Computed values

Crystal  Symmetry  Functional  Result  measured
cubic LaZn3Ti4O12  Im-3, No. 204  HSE  sizes of the largest moments within atomic spheres (Ti) 0.19 μB  -
hexagonal boron nitride  P-6m2, No. 187  r2SCAN+rVV10 shifted to the HSE06 gap  refractive index at 589 nm (across c) 2.10; refractive index at 589 nm (along c) 1.70  BN (P63/mmc): refractive index = 1.5333 (single crystal, at 1000 nm, along c, imaging spectroscopic ellipsometry); BN (hexagonal (h-BN), P63/mmc): refractive index = 2.1 (in the basal plane)
NbNi9As2  P4/mmm  r²SCAN  bulk modulus 202 GPa  -
SrCu3S3  P63/m  r²SCAN  nearest neighbours (Cu–S) 2.20 Å; nearest neighbours (Sr–S) 3.01 Å  -